CoNiSb6 (C2/m), -1% biaxial strain in the (001) plane
functional: GGA-PBE
electronic DOS in a window of about ±0.4 eV centered on the Fermi energy: 0.402 states/eV per atom
E_strain: 2.329 meV atom⁻¹
⟨σ∥⟩ (tension positive): -1.544 GPa

TaW2MoS8 (Pmm2), +4.5% shear strain between [100] and [001]
functional: PBE+D3(BJ)
electronic DOS in a window of about ±0.4 eV centered on the Fermi energy: 0.220 states/eV per atom
E_strain: 9.749 meV atom⁻¹
shear stress component: 3.960 GPa

LiCuTi4S8 (F-43m), +2% uniaxial strain along [111], other dimensions held
functional: r²SCAN
remark: doubtful
electronic DOS in a window of about ±0.4 eV centered on the Fermi energy: 0.486 states/eV per atom

Mn5Se8 (C2/m)
functional: LDA
electronic DOS in a window of about ±0.4 eV centered on the Fermi energy: 0.811 states/eV per atom
electron spin polarization in an energy window around EF: -0.87 %
highest spin magnetic moment among all atomic sites: 2.355 μB

HfNbSi2C4 (P3m1)
functional: r²SCAN
electronic DOS in a window of about ±0.4 eV centered on the Fermi energy: 0.248 states/eV per atom

HfRu5N6 (P-6m2)
functional: r²SCAN
electronic DOS in a window of about ±0.4 eV centered on the Fermi energy: 0.408 states/eV per atom

Fe7Co6Ni (P2/m)
functional: revPBE
electronic DOS in a window of about ±0.4 eV centered on the Fermi energy: 0.753 states/eV per atom
electron spin polarization in an energy window around EF: -62.38 %
highest spin magnetic moment among all atomic sites: 2.803 μB

ordered Zr0.5Ti0.5N (P3m1)
functional: r²SCAN
electronic DOS in a window of about ±0.4 eV centered on the Fermi energy: 0.378 states/eV per atom

VSiC2 (P3m1)
functional: optB86b-vdW
electronic DOS in a window of about ±0.4 eV centered on the Fermi energy: 0.356 states/eV per atom

VMoGe4 (Pmc2_1)
functional: LDA
electronic DOS in a window of about ±0.4 eV centered on the Fermi energy: 0.446 states/eV per atom

Ti2NbVO8 (Cmm2), at 12 GPa
functional: RPBE
electronic DOS in a window of about ±0.4 eV centered on the Fermi energy: 0.374 states/eV per atom
electron spin polarization in an energy window around EF: 76.86 %
highest spin magnetic moment among all atomic sites: 1.419 μB

HfWO4 (Pc), +4.5% shear strain between [001] and [010]
functional: r²SCAN
remark: doubtful: the average over energy may be far from the value at the Fermi level itself, and can even change the other way
electronic DOS in a window of about ±0.4 eV centered on the Fermi energy: 0.326 states/eV per atom

Ti3Ta3Al2C4 (P-3m1), -1.6% biaxial strain in the (11-20) plane
functional: GGA-PBEsol
electronic DOS in a window of about ±0.4 eV centered on the Fermi energy: 0.289 states/eV per atom

BaSr2Ru3O9 (P4/mmm), -1% biaxial strain in the (100) plane
functional: GGA-PBEsol
remark: doubtful
electronic DOS in a window of about ±0.4 eV centered on the Fermi energy: 0.706 states/eV per atom
highest spin magnetic moment among all atomic sites: 0.875 μB
E_strain: 7.885 meV atom⁻¹

ordered Hf1.5Zr0.5N (Amm2)
functional: GGA-PBEsol
electronic DOS in a window of about ±0.4 eV centered on the Fermi energy: 0.444 states/eV per atom

In4AuAlAs5P (Cm)
functional: GGA-PBE
electronic DOS in a window of about ±0.4 eV centered on the Fermi energy: 0.301 states/eV per atom

iron digermanide (Fmmm), at 5 GPa
functional: GGA-PBE
electronic DOS in a window of about ±0.4 eV centered on the Fermi energy: 0.450 states/eV per atom
highest spin magnetic moment among all atomic sites: 1.238 μB
experiment: FeGe2 (I4/mcm) at ambient pressure: ordered moment 1.2 μB (for Fe)

PtBiSb (R3), -1.5% biaxial strain in the (0001) plane, other dimensions held
functional: GGA-PBEsol
electronic DOS in a window of about ±0.4 eV centered on the Fermi energy: 0.250 states/eV per atom
E_strain: 8.190 meV atom⁻¹
⟨σ∥⟩ (tension positive): -3.852 GPa

ordered NbMoS2.5Se1.5 (P3m1), +2.4% biaxial strain in the (0001) plane
functional: r2SCAN+D3(BJ)
remark: doubtful
electronic DOS in a window of about ±0.4 eV centered on the Fermi energy: 0.374 states/eV per atom

InCuO (C2/c), at 5 GPa
functional: LDA
remark: doubtful: the average over energy may be far from the value at the Fermi level itself, and can even change the other way
electronic DOS in a window of about ±0.4 eV centered on the Fermi energy: 0.200 states/eV per atom

Si8C7Ge (Pm), +1% biaxial strain in the (001) plane, other dimensions held
functional: PBE+D3(BJ)
electronic DOS in a window of about ±0.4 eV centered on the Fermi energy: 0.081 states/eV per atom

Sr5Al9 (R-3m), +2% biaxial strain in the (0001) plane
functional: GGA-PBE
electronic DOS in a window of about ±0.4 eV centered on the Fermi energy: 0.452 states/eV per atom
E_strain: 6.043 meV atom⁻¹
⟨σ∥⟩ (tension positive): 1.887 GPa

dicalcium ruthenate (Cmce), +1.5% uniaxial strain along [010]
functional: LDA
electronic DOS in a window of about ±0.4 eV centered on the Fermi energy: 0.469 states/eV per atom
electron spin polarization in an energy window around EF: -7.27 %
highest spin magnetic moment among all atomic sites: 0.659 μB
experiment: unstrained Ca2RuO4 (S-Pbca (insulating)): ordered moment 1.3 μB (for Ru, neutron powder diffraction)

ScNb3Al12 (P4mm)
functional: GGA-PBEsol
electronic DOS in a window of about ±0.4 eV centered on the Fermi energy: 0.346 states/eV per atom